DFT results

formula	symmetry	system	theory	remark	result	experimental value
Zn3Ga2Ge3N8	P-4	N-site As (As_N) (next to 1 Ga, 2 Ge and 1 Zn), 1 in 16	r2SCAN	-	cell length a 4.613 Å; c lattice constant 8.968 Å; average of the 4 shortest interatomic distances from the doping site 2.267 Å; change in cell volume per atom 4.879 %	-
HfTaC2	P4/nmm	-	PBEsol	-	cell length a 3.196 Å; c lattice constant 9.027 Å; ρ_calc 13.81 g cm⁻³; average nearest-neighbor distance ⟨dNN⟩ 2.218 Å; shortest interatomic contact 2.194 Å	Ta0.5Hf0.5C (alloy, rock salt, Fm-3m): density 13.6 g/cm³ (X-ray diffraction)
Sn6S2SeTe3	C2/m	-	r2SCAN	-	cell length a 7.509 Å; cell length b 13.02 Å; c lattice constant 7.461 Å; ρ_calc 5.988 g cm⁻³; average nearest-neighbor distance ⟨dNN⟩ 2.995 Å; angle between the a and c axes of the conventional cell 109.7 °	-
SbS2	-	S-site Se (Se_S) (next to 1 Sb) in a sheet, 1 in 20	HSE06	doubtful: the cells may differ in a second way, such as a distortion that only some of them made, so their differences needn't come from the stated change	cell length a 3.986 Å; cell length b 14.01 Å; relative change in area per atom 3.292 %	-
SnGe3O8	Pmmm	O-site N (N_O) (site 3 of 4), 1 in 32	r2SCAN	-	cell length a 2.962 Å; cell length b 6.369 Å; c lattice constant 6.411 Å; average of the 3 shortest interatomic distances from the doping site 1.976 Å; change in cell volume per atom 0.518 %	-
Ni2As	Fm-3m	Ni-site Fe (Fe_Ni), 1 in 16	r2SCAN	-	cell length a 5.429 Å; average of the 4 shortest interatomic distances from the doping site 2.341 Å; change in cell volume per atom 0.473 %	-
WMoSTe3	Cm	Te-site I (I_Te) (site 1 of 3), 1 in 12	r²SCAN+rVV10	-	cell length a 6.955 Å; cell length b 27.73 Å; c lattice constant 3.456 Å; average of the 3 shortest interatomic distances from the doping site 2.783 Å; change in cell volume per atom 0.883 %	-
Nb4B2SnAs	P-6m2	-	r2SCAN	-	cell length a 3.347 Å; c lattice constant 12.93 Å	-
ZrTiPd2Cu2In2	P-4m2	Pb substituting for In (14-fold site), 1 in 8	r2SCAN	-	cell length a 4.517 Å; c lattice constant 6.478 Å; average of the 14 shortest interatomic distances from the doping site 3.032 Å; change in cell volume per atom 0.620 %	-
Ta15Nb	Cmmm	-	r2SCAN	-	cell length a 6.641 Å; cell length b 9.312 Å; c lattice constant 9.354 Å	-
Co2Ge3O8	C2/m	Ge-site Sn (Sn_Ge) (site 2 of 2), 1 in 6	r2SCAN	-	cell length a 9.712 Å; cell length b 5.839 Å; c lattice constant 4.962 Å; average of the 6 shortest interatomic distances from the doping site 2.054 Å; change in cell volume per atom 2.902 %	-
Au2Ag6Sb	-	(010)-oriented slab, about 13 Å thick (on the ordered crystal's own axes)	PBEsol	-	cell length a 2.988 Å; cell length b 12.21 Å; average nearest-neighbor distance ⟨dNN⟩ 2.815 Å; thickness between the outermost atoms 11.44 Å	-
MgLaNi2Si2	C2/m	Ni-site Co (Co_Ni), 1 in 8	r2SCAN	-	cell length a 7.088 Å; cell length b 4.093 Å; c lattice constant 7.002 Å; average of the 7 shortest interatomic distances from the doping site 2.434 Å; change in cell volume per atom -0.178 %	-
Y3Rh9Sn3Si2	P-62m	-	r2SCAN	-	cell length a 9.753 Å; c lattice constant 3.485 Å	-
Nb3Mo3CN5	P3m1	C-site Si (Si_C), 1 in 4	r2SCAN	-	cell length a 2.968 Å; c lattice constant 16.68 Å; average of the 6 shortest interatomic distances from the doping site 2.331 Å; change in cell volume per atom 2.111 %	-
La3Pt2In3	P-62m	-	PBEsol	-	cell length a 7.774 Å; c lattice constant 3.895 Å	-
WC-type zirconium monotelluride	-	Zr-site Pb (Pb_Zr), 1 in 18	r2SCAN	-	cell length a 3.831 Å; c lattice constant 3.901 Å; average of the 6 shortest interatomic distances from the doping site 3.078 Å; change in cell volume per atom 2.210 %	-
Ti2Mo6CN3	C2	-	r2SCAN	-	cell length a 6.007 Å; cell length b 7.946 Å; c lattice constant 6.030 Å	-
Nb2Tl5S4Cl9	Immm	-	r2SCAN	-	cell length a 7.048 Å; cell length b 9.607 Å; c lattice constant 15.78 Å	-
CaScPt2Ga2	P-3m1	-	r2SCAN	-	cell length a 4.371 Å; c lattice constant 7.011 Å; ρ_calc 8.797 g cm⁻³; average nearest-neighbor distance ⟨dNN⟩ 2.706 Å; shortest interatomic contact 2.524 Å	-
MgRhPdZn	F-43m	In substituting for Mg, 1 in 8	r2SCAN	-	cell length a 6.121 Å; average of the 8 shortest interatomic distances from the doping site 2.669 Å; change in cell volume per atom 1.028 %	-
Ga2Al3PAs4	Imm2	-	r2SCAN	-	cell length a 3.986 Å; cell length b 3.986 Å; c lattice constant 28.12 Å	-
La2PTe	R-3m	Te-site Se (Se_Te), 1 in 7	r2SCAN	-	cell length a 4.365 Å; c lattice constant 22.20 Å; average of the 6 shortest interatomic distances from the doping site 3.202 Å; change in cell volume per atom -1.185 %	-
Hf3ZrSSe7	P3m1	Se-site Te (Te_Se) (site 7 of 7), 1 in 21	r²SCAN+D3(BJ)	-	cell length a 3.753 Å; c lattice constant 24.79 Å; average of the 3 shortest interatomic distances from the doping site 2.869 Å; change in cell volume per atom 1.103 %	-
Ba2CaS3	P-3m1	S-site As (As_S) (next to 3 Ba and 3 Ca), 1 in 12	r2SCAN	-	cell length a 4.405 Å; c lattice constant 10.71 Å; average of the 6 shortest interatomic distances from the doping site 3.141 Å; change in cell volume per atom 1.387 %	-
Mg2PdAu8	C2/m	-	r2SCAN	-	cell length a 14.78 Å; cell length b 4.062 Å; c lattice constant 6.509 Å; ρ_calc 15.28 g cm⁻³; average nearest-neighbor distance ⟨dNN⟩ 2.833 Å; angle between the a and c axes of the conventional cell 105.8 °	-
Y2IrPdC	P4/mmm	-	r2SCAN	-	cell length a 4.979 Å; c lattice constant 3.807 Å	-
Rb2Cd5As4	Cmcm	-	r2SCAN	-	cell length a 12.50 Å; cell length b 7.641 Å; c lattice constant 12.57 Å	a = 12.432, b = 7.587, c = 12.507 Å (200 K, diffraction, on the paper's own axes)
CaCo2Si2N	I4/mmm	-	r2SCAN	-	cell length a 3.710 Å; c lattice constant 11.77 Å; ρ_calc 4.679 g cm⁻³; average nearest-neighbor distance ⟨dNN⟩ 2.040 Å; shortest interatomic contact 1.727 Å	-
Y3Pt12Ga	P4/mmm	-	r2SCAN	-	cell length a 4.068 Å; c lattice constant 16.09 Å	-
corundum-type indium oxide	R-3c	In-site Au (Au_In), 3.57% Au	HSE06	-	cell length a 5.494 Å; c lattice constant 14.57 Å; average of the 6 shortest interatomic distances from the doping site 2.209 Å; change in cell volume per atom 0.102 %	-
Ga3AlSb4	Amm2	-	r2SCAN	-	cell length a 4.349 Å; cell length b 8.694 Å; c lattice constant 12.28 Å; ρ_calc 5.172 g cm⁻³; average nearest-neighbor distance ⟨dNN⟩ 2.658 Å; avg. distance from Sb to its 4 NNs 2.661 Å	-